Computed values

Compound  Symmetry  Case  Functional  Volume [A^3/atom]  experimental value
Cs₂CdSe₂O₆  #166  -  DFT-LDA  18  volume = 18.52 Å³/atom (298 K, diffraction)
Nb₃Mo₃Al₂  #25  +1.6% axial strain in the [100] direction  PET-MAD-S 1.6 (machine-learned potential)  16  -